C8H14N4S (P-1)
functional: r2SCAN+rVV10
V/N: 9 Å³ per atom

LuCo5P3 (Pnma)
functional: DFT (r2SCAN)
V/N: 12 Å³ per atom

V6MoGe2 (C2/m)
functional: DFT (r2SCAN)
V/N: 14 Å³ per atom

La2Re3B7 (Pcca)
functional: DFT (r2SCAN)
V/N: 13 Å³ per atom
experiment: volume = 12.64 Å³/atom (diffraction)

Y2Rh3PtIn2 (P3m1)
functional: DFT (r2SCAN)
V/N: 20 Å³ per atom

C8H5NO6 (C2/c)
functional: r2SCAN+rVV10
V/N: 10 Å³ per atom
experiment: volume = 10.83 Å³/atom (150 K, diffraction)

Ag6AuZn5 (Immm)
functional: DFT (r2SCAN)
V/N: 16 Å³ per atom

Y2Zn2Ga (C2/m)
functional: DFT (r2SCAN)
V/N: 21 Å³ per atom

Sr4PdZn (C2/c)
functional: DFT (r2SCAN)
V/N: 37 Å³ per atom

MgPd2Zn (P4/mmm)
functional: DFT (r2SCAN)
V/N: 15 Å³ per atom

CrU2N3 (Immm)
functional: DFT (r2SCAN)
V/N: 13 Å³ per atom

ZnGe(SO4)3 (R3c)
functional: DFT (r2SCAN)
V/N: 12 Å³ per atom

Mg2NiSi2 (C2/m)
functional: DFT (r2SCAN)
V/N: 16 Å³ per atom

RbTcF8 (P4/nmm)
functional: DFT (r2SCAN)
V/N: 14 Å³ per atom

SrAgCrSe3 (P21/m)
functional: DFT (r2SCAN)
V/N: 23 Å³ per atom

MnC6O6N2H6S2F6 (P-1)
functional: r2SCAN+U+rVV10
V/N: 12 Å³ per atom
experiment: volume = 12.84 Å³/atom (110 K, diffraction)

Sr2Ni2Zn (C2/c)
functional: DFT (r2SCAN)
V/N: 22 Å³ per atom

Am5Ru2O12 (C2/m)
functional: DFT (r2SCAN)
V/N: 14 Å³ per atom

SrZn2Ge2 (I4/mmm)
functional: DFT (r2SCAN)
V/N: 21 Å³ per atom

YAu2Cd (Fm-3m)
functional: DFT (r2SCAN)
V/N: 21 Å³ per atom

scandium(III) oxide (R-3c)
functional: DFT (r2SCAN)
V/N: 12 Å³ per atom
experiment: Sc2O3 (Ia-3): volume = 11.80 Å³/atom (diffraction)

CsNdGeI6 (P312)
functional: r2SCAN+rVV10
V/N: 48 Å³ per atom

BaNi2SnSb (P4/nmm)
functional: DFT (r2SCAN)
V/N: 22 Å³ per atom

La12Co6Cu (Im-3)
functional: DFT (r2SCAN)
V/N: 27 Å³ per atom